Computed values

hexagonal close-packed rhenium by isotropic Eliashberg theory in r²SCAN => r2SCAN-based critical temperature within the isotropic Migdal–Eliashberg formalism 6.2 K; vs measured: superconducting temperature 1.7 K (roughly)
orthorhombic CdRb$_2$Ge (#63), temperature: 300 by Boltzmann equation in r²SCAN => lattice thermal conductivity (κ$_{xx}$ + κ$_{yy}$ + κ$_{zz}$)/3 at 300 K in r2SCAN 0.76 W/(m·K), lowest directional κ$_L$ at 300 K (r2SCAN, phonon BTE) 0.64 W/(m·K), highest-to-lowest directional ratio of lattice thermal conductivity κ$_l$ at 300 K obtained by solving the BTE with r2SCAN force constants 1.43, mean ratio of phonon line width to phonon frequency at 300 K (DFT-BTE, r2SCAN) 3.60 %, off-diagonal fraction κ$_{OD}$/κ$_L$ at 300 K (BTE, r2SCAN) 14.00 %
monoclinic Pd$_3$Cu$_2$O$_8$ (#12) by r²SCAN+U with the gap of HSE06, with independent particles => optical constant k of the film at 248 nm 2.23, Re(ñ) of the film at 248 nm 2.27
monoclinic scandium vanadate (#13) by r2SCAN => mass density 4.34 g/cm3, signed distance to the hull of all other phases (positive above) 57 meV per atom, energy of cohesion 6.43 eV per atom; vs measured: ScVO4 (I41/amd): density 3.6 g/cm³
orthorhombic zinc tin nitride (#26), temperature: 300 by r²SCAN+rVV10 => largest principal value of the r2SCAN BTE lattice thermal conductivity tensor at 300 K 65.12 W/(m·K), average lattice thermal conductivity κ$_L$ at 300 K without isotope scattering (Boltzmann transport equation, r2SCAN) 66.87 W/(m·K), four-phonon (4ph) share of scattering among the phonons responsible for heat transport at 300 K from the Peierls–Boltzmann equation in r2SCAN 5.8 %, Λ$_{50}$ at 300 K (phonon BTE, r2SCAN) 219.2 nm, κ$_L$ along a at 300 K (BTE, r2SCAN) 65.12 W/(m·K), lattice contribution to the thermal conductivity along b at 300 K (Boltzmann transport, r2SCAN meta-GGA) 49.11 W/(m·K)
orthorhombic MgGe$_2$B$_{12}$ (#74) by TASK => computed energy difference ΔE$_g$ between the smallest direct and fundamental band gaps in TASK 0.32 eV
rhombohedral TaFeCa$_2$O$_6$ (#146) by r²SCAN+U+rVV10 => mass density 5.83 g/cm3, signed distance to the hull of all other phases (positive above) 22 meV per atom
triclinic CoNi$_3$MgO$_8$ (#2) by r²SCAN+U => mass density 4.89 g/cm3
tetragonal Bi$_4$Y$_2$O$_8$Te (#123) by r2SCAN => atomic volume 19.4 Å3/atom
monoclinic InKSb$_4$ (#5) by r²SCAN+rVV10 => shear modulus G 11 GPa, Young's modulus 27 GPa
trigonal Bi$_2$Y$_3$Ca$_3$Te$_4$ (01-13) (#164) by r²SCAN+rVV10 => WF 2.95 eV
VWMo (P3m1) by revTPSS => mass density 12.45 g/cm3, electronic density of states at the Fermi level N(E$_F$) 0.50 per eV per atom
AgNiCoO4 (P21/m) by HSEsol => magnetization M 0.00 μB/atom
orthorhombic SnPtSb$_2$ (#71) by r²SCAN+rVV10 => shear modulus G 39 GPa, Young's modulus 103 GPa
orthorhombic germanium monosulfide (#63) by r²SCAN+D4 => magnetization M 0.00 μB/atom
scheelite-type barium molybdate (#88) by r2SCAN => incompressibility 63 GPa; vs measured: bulk modulus 56 GPa (scheelite, high-pressure synchrotron powder X-ray diffraction)
orthorhombic Al$_2$HgBiLiTe$_3$ (#25) by r²SCANh => magnetization M 0.00 μB/atom
tetragonal Al$_4$CuSc (#123) by phonons alone in r²SCAN, at 300 K => electron MFP at 300 K from r²SCAN 15.7 nm
monoclinic ordered Sn$_{0.5}$Ge$_{0.5}$Te (#8), temperature: 300 by r2SCAN => largest principal value of the r2SCAN BTE lattice thermal conductivity tensor at 300 K 1.91 W/(m·K), average lattice thermal conductivity κ$_L$ at 300 K without isotope scattering (Boltzmann transport equation, r2SCAN) 1.62 W/(m·K), four-phonon (4ph) share of scattering among the phonons responsible for heat transport at 300 K from the Peierls–Boltzmann equation in r2SCAN 14.4 %, Λ$_{50}$ at 300 K (phonon BTE, r2SCAN) 10.6 nm, κ$_L$ along a at 300 K (BTE, r2SCAN) 1.08 W/(m·K), lattice contribution to the thermal conductivity along b at 300 K (Boltzmann transport, r2SCAN meta-GGA) 1.91 W/(m·K)
trigonal Sb$_2$Te (12-31) (#164) by r²SCAN+rVV10 => γ$_{surf}$ 0.39 J/m^2
tetragonal Sn$_2$Ge (#96) by r2SCAN => computed energy band gap 0.37 eV
cubic SnNaS$_2$ (#227) by PBEsol => E$_{form}$ -0.72 eV per atom
tetragonal Ge$_2$Si (#96) by r²SCANh, of the electrons alone, at long wavelengths => birefringence Δn 0.358, index of refraction 4.472
orthorhombic AlNiSi (#64) by r2SCAN => mass density 4.68 g/cm3, energy of cohesion 4.74 eV per atom, electronic density of states at the Fermi level N(E$_F$) 0.282 per eV per atom